Computed values

Experiment gives unstrained GaN (P63mc) a volume of 11.52 Å³/atom (diffraction). PET-OMAD-S (machine-learned potential) predicts that wurtzite gallium mononitride ((0001)-plane biaxial strain: +1.5%) has a volume of 12 A^3/atom.
PBE predicts that chalcopyrite NaPN2 in I-42d has a calculated direct band gap of 4.864 eV.
PBEsol gives Zr2ScB6 in R-3m an electronic density of states near the Fermi level (within about 0.4 eV) of 0.182 states/eV per atom, a Voigt–Reuss–Hill shear modulus of 233.4 GPa, an E_Hill of 525.8 GPa, a highest Γ-point phonon frequency of the simulation cell of 794.4 cm-1, an excess enthalpy over a mechanical mixture of P6/mmm ZrB2 and P6/mmm ScB2 of -9.920 meV atom⁻¹ and a ν (Hill average) of 0.126.
When ZnS (F-43m) is measured, the band gap is 3.54 eV (sphalerite, 298 K). HSE06@PBE gives zinc-blende ZnS a calculated VBM–CBM gap of 3.4 eV.
PBEsol predicts that Be3ZnSe4 in P-43m has a crystal density of 4.657 g/cc, an avg. NN distance rNN of 2.261 Å, a length of lattice vector a of 5.261 Å, an average distance from Zn to its 4 nearest neighbors of 2.390 Å and an average distance from Be to its 4 nearest neighbors of 2.243 Å.
PBEsol gives maldonite (Au2Bi) an electronic density of states near the Fermi level (within about 0.2 eV) of 0.224 states/eV per atom.
PBE gives BeZnS2 in P-4m2 (-3.6% uniaxial strain along [001]) a calculated VBM–CBM gap of 3.1 eV.
PBE predicts that ordered GaSb0.25P0.75 in P-43m has an excess enthalpy over a mechanical mixture of F-43m GaSb and F-43m GaP of 55.46 meV atom⁻¹.
PET-OMat-S+D3(BJ) (machine-learned potential) gives rock-salt barium monotelluride ((110)-plane biaxial strain: +1%) an E_strained − E_unstrained of 1.470 meV atom⁻¹ and a direction-averaged in-plane stress σip (positive for tension) of 0.546 GPa.
r2SCAN gives cubic rhenium(VI) oxide a minimum optical phonon frequency ω_min at the Γ point (imaginary modes negative) of 343.2 cm-1.
r2SCAN gives WMo2 in P-3m1 an electronic density of states near the Fermi level (within about 0.2 eV) of 0.502 states/eV per atom, an average Fermi velocity of 7.976 10⁵ m/s, a ħω_p (directional average) of 7.896 eV, a Drude ħω_p (ab-plane component) of 7.806 eV, a c-axis Drude plasma frequency of 8.072 eV and a bulk resistivity × MFP, directional mean of 7.363 10⁻¹⁶ Ω m².
PET-OMAD-S (machine-learned potential) predicts that IrRh3Al4 in Im-3m has a Voigt–Reuss–Hill shear modulus of 103.6 GPa, an E_Hill of 264.9 GPa, a highest Γ-point phonon frequency of the simulation cell of 339.2 cm-1, an excess enthalpy over a mechanical mixture of Pm-3m IrAl and Pm-3m RhAl of -3.534 meV atom⁻¹, a ν (Hill average) of 0.279 and an aggregate compressional wave velocity VP of 5.935 km s⁻¹.
PET-OMAD-S (machine-learned potential) gives Sc3PbSe4 in Pm-3m a bulk modulus of 75 GPa.
PBEsol gives ScYGaN3 in P3m1 a minimum optical phonon frequency ω_min at the Γ point (imaginary modes negative) of 93.54 cm-1, a mean clamped-ion dielectric constant of 9.818, an average κL at 300 K of 5.216 W m-1 K-1, a 300 K lattice thermal conductivity (LTC) transverse to the c axis of 5.864 W m-1 K-1, a lattice contribution to the c-axis thermal conductivity at 300 K of 3.918 W m-1 K-1 and an average lattice thermal conductivity of the isotopically pure crystal at 300 K of 5.226 W m-1 K-1.
In experiments on RuGa (Pm-3m), the volume is 13.64 Å³/atom (diffraction). r2SCAN predicts that CsCl-type RuGa has a volume of 13 A^3/atom.
Experimentally, LiCoO2 (R-3m) has a formation enthalpy of -678.1 kJ/mol (powder, 298 K, high-temperature oxide melt drop solution calorimetry). PBE predicts that O3-lithium cobaltate has a ΔEf of -1.5 eV per atom.
PBEsol gives ordered Nb0.75Ta0.25N in P-6m2 a volume of 10 A^3/atom.
PBEsol gives W2Nb in I4/mmm a volume of 16 A^3/atom.
r2SCAN gives CaZn2P2 in P-3m1 a ΔEf of -0.8 eV per atom.
PET-OMAD-S (machine-learned potential) predicts that Heusler ZrNi2Ga has a Voigt–Reuss–Hill shear modulus of 25.56 GPa, an E_Hill of 72.67 GPa, an elastic stiffness constant C11 of 188.1 GPa, an elastic stiffness constant C12 of 137.1 GPa, an elastic stiffness constant C44 of 25.60 GPa and a ν (Hill average) of 0.421.
r2SCAN gives BaSr2Al3Si3H3 in R3 a calculated VBM–CBM gap of 0.8 eV.
In experiments on OsP2 (Pnnm), the band gap is 1.2 eV (C18). GW (G₀W₀@PBE) gives marcasite-type osmium diphosphide a calculated VBM–CBM gap of 1.0 eV.
PBEsol predicts that MgZn2SSe2 in I-4m2 has an elastic stiffness constant C13 of 52.37 GPa, an elastic stiffness constant C33 of 85.42 GPa, an elastic stiffness constant C44 of 28.72 GPa, a ν (Hill average) of 0.336, an aggregate compressional wave velocity VP of 4.683 km s⁻¹ and a transverse elastic wave velocity in the polycrystal of 2.330 km s⁻¹.
In experiments on In (I4/mmm) at ambient pressure, the volume is 26.02 Å³/atom (diffraction). r2SCAN predicts that In in I4/mmm (at 1 GPa) has a volume of 26 A^3/atom.